DFT results

CuOsZr2 (space group Fm-3m) by DFT-r2SCAN → magnetic moment 0.0 μB per atom
Be2K2MnTe4 (space group I222) by DFT-r2SCAN → magnetic moment 0.0 μB per atom
H2Li2SSe (space group Pmc21) by DFT-r2SCAN → magnetic moment 0.0 μB per atom
H2Zr3 (space group Immm) by DFT-r2SCAN → magnetic moment 0.0 μB per atom
CoRe (space group Pmma) by DFT-PBE → magnetic moment 0.0 μB per atom
Ca5MgPb3 (space group P3m1) by DFT-r2SCAN → magnetic moment 0.0 μB per atom
brannerite-type manganese metavanadate by r2SCAN+rVV10 → magnetic moment 0.0 μB per atom
CrFeMn3S5 (space group C2221) by r2SCAN+rVV10 → magnetic moment 0.0 μB per atom
GdGeMn2Si (space group I4mm) by DFT-r2SCAN → magnetic moment 1.4 μB per atom; vs experiment: GdGeMn2Si (alloy, tetragonal ThCr2Si2-type, I4/mmm): saturation moment per atom 0.98 μB (5 K, vibrating sample magnetometry)
CuAlBr4 (copper(I) tetrabromoaluminate) (space group P-42c) by DFT-r2SCAN → magnetic moment 0.0 μB per atom
Al2As2BaO7 (space group Cm) by DFT-r2SCAN → magnetic moment 0.0 μB per atom
orthorhombic ruthenium diboride by r2SCAN+rVV10 → magnetic moment 0.0 μB per atom
Br6CrMnNa (space group F-43m) by r2SCAN+U → magnetic moment 0.9 μB per atom
Al3F12K2Li (space group R-3m) by DFT-r2SCAN → magnetic moment 0.0 μB per atom
BrIMn2O (space group I4mm) by DFT-r2SCAN → magnetic moment 0.0 μB per atom
AlMgN2Na (space group P2/m) by r2SCANh → magnetic moment 0.0 μB per atom